DFT results

## Cs2PbCrCl6 (cesium lead chromium chloride) (I4/m, #87), Ag substitutional on Pb, 1 in 4
MS-PBEl results
DOS within ~0.4 eV of EF: 0.173 states/eV per atom
spin polarisation in the vicinity of the Fermi level: 100 %
net spin magnetisation per cell: 15 μB
maximum site-projected spin moment: 3.530 μB

## Hg2Mg2BeSe3Te2 (Cm)
HSE06 hybrid DFT results
calculated energy band gap: 1.33 eV

## KScSe2 (potassium scandium selenide) (R3m, #160), (11-20) slab, 13.8 Å film
r2SCAN meta-GGA results
electron affinity: 2.73 eV

## GeSi11 (C222), neutral Si vacancy (site 1 of 5), 24-atom cell, Ge-rich
DFT (PBEsol) results
formation energy: 3.34 eV

## Co2AlGe (cobalt aluminum germanide) (Fm-3m, #225), Si substitutional on Al, 1 in 8
BLYP results
DOS within ~0.4 eV of EF: 0.485 states/eV per atom
spin polarisation in the vicinity of the Fermi level: 7.91 %
net spin magnetisation per cell: 10.22 μB
maximum site-projected spin moment: 0.678 μB

## CaHgGe (calcium mercury germanide) (P4/nmm, #129)
r2SCAN meta-GGA results
mean atomic volume: 24.3 A^3/atom

## Sc4SiAsS2 (P2/m, #10), Zn substitutional on Si, 1 in 4
TM results
remark: doubtful: it includes the strain energy of another functional's geometry
substitutional energy: 1.58 eV

## TiSTe (P2/m, #10)
DFT-LDA results
mean atomic volume: 21.4 A^3/atom

## wurtzite ZnSe, Pt substitutional on Zn, 1 in 18
HSE06 hybrid DFT results
remark: doubtful
calculated largest Eg near the Fermi energy: 1.039 eV
lab value: undoped ZnSe (wurtzite, P63mc): band gap = 2.83 eV

## CuBiS2 (copper bismuth sulfide) (Fdd2, #43), (100) slab, 7.6 Å film
HSE06 hybrid DFT results
electron affinity: 3.03 eV

## Sm-type Li(0001) surface, 22.3 Å film
DFT (PBEsol) results
E_surf: 0.55 J m-2

## Ba2NCl (R-3m), I substituting for Cl, 1 in 7
HSE06 hybrid DFT results
calculated largest Eg near the Fermi energy: 1.948 eV
calculated E_gap (HOMO-LUMO): 1.948 eV

## Ca-Y-Au-Ga compound CaYAu2Ga4 (Amm2, #38)
HSE06 hybrid DFT results
DOS within ~0.4 eV of EF: 0.215 states/eV per atom

## YSi (yttrium silicide) (Cmcm, #63)
HSE06 hybrid DFT results
mean atomic volume: 21.6 A^3/atom

## TlK2SbCl6 (R3, #146), neutral vacant Cl site (site 1 of 2), 30-atom cell, from the pure elements
mBEEF results
remark: doubtful: it includes the strain energy of another functional's geometry
formation energy: 2.86 eV

## TiPd12Sn3 (P4/mmm), neutral Sn-on-Pd antisite (site 5 of 5), 32-atom cell
optB88-vdW results
DOS within ~0.4 eV of EF: 0.406 states/eV per atom

## Hf-Cu-Ga compound Hf2CuGa (Fm-3m, #225), (110) slab, 6.9 Å film
r2SCAN meta-GGA results
workfunction: 4.31 eV

## Cu3AsSe4 (I-42m), Ge substituting for Cu (site 2 of 2), 1 in 12
PET-OMAD-S (machine-learned potential) results
substitutional energy: 0.67 eV

## SnRbCl2I(001) surface (P21/m, #11), 8.2 Å film
r2SCAN+D3(BJ)-ATM results
E_surf: 0.13 J m-2

## Nb3TiC2As2 (P3m1, #156), Ag substitutional on Ti, 1 in 4
WC results
remark: doubtful: it includes the strain energy of another functional's geometry
substitutional energy: 5.13 eV

## TiCoAs (titanium cobalt arsenide) (Pnma, #62), (010) slab, 5.5 Å film
DFT-LDA results
workfunction: 4.39 eV

## A15 SnNb3 (Pm-3n, #223), Au substitutional on Nb, 1 in 24
vdW-DF results
DOS within ~0.4 eV of EF: 0.967 states/eV per atom

## W2Mo3S6Se4 (Cm)
GLLB-SC results
remark: doubtful
CBM effective mass: 0.72 m_0

## WSi2 (tungsten silicide) (Cmcm, #63)
DFT (PBEsol) results
mean atomic volume: 13.6 A^3/atom
lab value: WSi2 (I4/mmm): volume = 13.48 Å³/atom (diffraction)

## Ru-Ni compound RuNi (P3m1, #156), (11-20) slab, 3.9 Å film
HSE06 hybrid DFT results
magnetic moment per atom: 1.06 μ_B/atom

## LaNi2Zn5, (010) film, about 7 Å thick (on the ordered crystal's own axes)
DFT (PBEsol) results
calculated energy band gap: 0.00 eV

## Ag-Cu compound Ag8Cu (P-1, #2), (001) slab, 12.2 Å film
optB88-vdW results
remark: doubtful: it includes the strain energy of another functional's geometry
E_surf: 1.22 J m-2

## Sc5Pd4Al (P4/mmm), (110) surface, 9.3 Å film
BEEF-vdW results
DOS within ~0.2 eV of EF: 0.681 states/eV per atom

## Rb5KMo2Se8 (rubidium potassium molybdenum selenide) (P-42m, #111)
DFT (PBEsol) results
remark: doubtful: the cell and its end members may not have kept one structure
mixing energy relative to K3MoSe4 and Rb3MoSe4 in the I-43m structure: 1.277 meV atom⁻¹

## Pb4CdS5 (lead cadmium sulfide) (I4/m, #87), (100) slab, 9.2 Å film
HSE06 hybrid DFT results
calculated energy band gap: 1.73 eV

## BSF (Amm2, #38), neutral native S interstitial, 24-atom cell, from the pure elements
DFT (PBEsol) results
remark: doubtful: it includes the strain energy of another functional's geometry
formation energy: 0.79 eV

## ZrTi5C6 (zirconium titanium carbide) (P-3m1, #164), N substitutional on C (site 1 of 3), 1 in 24
DFT-LDA results
DOS within ~0.4 eV of EF: 0.170 states/eV per atom